compound	space group	case	theory	remark	result	lab value
rhombohedral Zn3Hg2STe4	R3m, No. 160	-	r²SCAN	-	lowest zone-center optical phonon frequency (negative if imaginary) 16.37 cm⁻¹	-
hexagonal LiYbSn	P-6m2, No. 187	-	MACE-MPA-0 (machine-learned potential)	-	arithmetic mean of the Voigt and Reuss shear moduli 24.08 GPa; Hill-averaged Young's modulus 59.07 GPa; elastic stiffness coefficient c11 80.47 GPa; elastic stiffness coefficient c12 25.34 GPa; elastic stiffness coefficient c13 13.65 GPa; elastic stiffness coefficient c33 62.52 GPa	-
rhombohedral SnGeSeTe	R3m, No. 160	biaxial ε∥ = -2%, (10-10) plane	GGA-PBEsol	-	energy difference ΔE with respect to the unstrained lattice 5.522 meV/atom; mean in-plane normal stress in the tension-positive convention -1.679 GPa	-
6H hexagonal perovskite Ba3SrTa2O9	-	P = 6 GPa	HSE	-	dilatation ΔV/V -5.739 %	-
tetragonal Sr2Au2Bi	P4/mbm, No. 127	-	HSE	-	density of states within about 0.2 eV of the Fermi energy 0.454 states/eV per atom; ΔE (vs. Cmmm phase) 74.31 meV/atom	-
tetragonal NbW2Mo4	I4mm, No. 107	-	GGA-PBEsol	-	E_f -0.04 eV atom⁻¹	-
CoAg3Ti3Al	C222	-	r²SCAN	doubtful: it includes the strain energy of another functional's geometry	E_f 0.06 eV atom⁻¹	-
trigonal SrZrTeO6	P312, No. 149	P = 6 GPa	HSE	-	photon energy at which the absorption coefficient reaches 10 μm⁻¹ 6.016 eV; reflectance R at λ = 589 nm 8.389 %; real refractive index (589 nm) 1.815; k at 589 nm 0.000; real refractive index (193 nm) 2.224; k at 193 nm 0.431	-
rhombohedral CsLiO8BrCl	R3m, No. 160	-	GGA-PBEsol	-	atomic volume 15.6 Å3/atom	-
monoclinic Y2Sn3Si2	C2/m, No. 12	-	r2SCAN+rVV10	-	density of states within about 0.2 eV of the Fermi energy 0.429 states/eV per atom	-
triclinic ZrTa3Pt2Ge4	P1, No. 1	ordered P1 structure with 44% unlike-atom pairs	HSE	doubtful: it includes the strain energy of another functional's geometry	E_f -0.54 eV atom⁻¹	-
trigonal Co3FeNi2	P3m1, No. 156	-	MACE-MPA-0 (machine-learned potential)	without LO-TO splitting	highest Γ-point phonon frequency 251 cm⁻¹	-
Ca2YTe3	P-3m1	-	HSE	-	lowest zone-center optical phonon frequency (negative if imaginary) 71.78 cm⁻¹	-
trigonal Ta3MoN2	P3m1, No. 156	-	r²SCAN	-	density of states within about 0.2 eV of the Fermi energy 0.500 states/eV per atom	-
Bi2In2Te3S3	Pm	-	r2SCAN+D3(BJ)	-	atomic volume 28.9 Å3/atom	-
orthorhombic Ti3Pd3GeSi2	Imm2, No. 44	-	HSE	-	photon energy at which the absorption coefficient reaches 10 μm⁻¹ 1.918 eV; reflectance R at λ = 589 nm 58.48 %; real refractive index (589 nm) 6.935; k at 589 nm 1.963; real refractive index (193 nm) 2.042; k at 193 nm 2.487	-
L1₂-ordered Pt3Ag	-	+1% [110] uniaxial strain	HSE	-	mean magnitude of the group velocity on the Fermi surface 6.758 10⁵ m/s	-
monoclinic Mg4ZnCdO6	C2, No. 5	under uniaxial strain of +2% in the [010] direction, other dimensions fixed	r²SCAN	-	average electron effective mass 0.30 mₑ	-
tetragonal LaMnSi	P4/nmm, No. 129	-	BLYP	-	density of states within about 0.2 eV of the Fermi energy 0.808 states/eV per atom; DOS spin polarization near EF -65.84 %; maximum atom-resolved spin moment 1.756 Bohr magnetons	ordered moment 3.27 μB (powder, for Mn, 1.4 K, neutron diffraction)
monoclinic K2PdHg2Cl8	C2/m, No. 12	biaxial ε∥ = +3%, (100) plane	sX-LDA	-	theoretical VBM–CBM gap 3.41 eV	-
monoclinic Cd2HgZnSe4	Pm, No. 6	-	GGA-PBEsol	-	energy relative to the Amm2 ordering -1.658 meV/atom	-
triclinic C6H2B2Cl2O4	P-1, No. 2	-	rVV10	doubtful	hole effective mass (harmonic mean over directions) 1.898 mₑ	-
monoclinic C8H8N2Se2	C2/c, No. 15	P = 3 GPa	GW (G0W0 from PBEsol)	-	theoretical min. direct gap 2.197 eV	-
tetragonal Sc4In3N7	I4/mmm, No. 139	ordered I4/mmm structure with 57% unlike-atom pairs	GGA-PBEsol	-	atomic volume 11.8 Å3/atom	-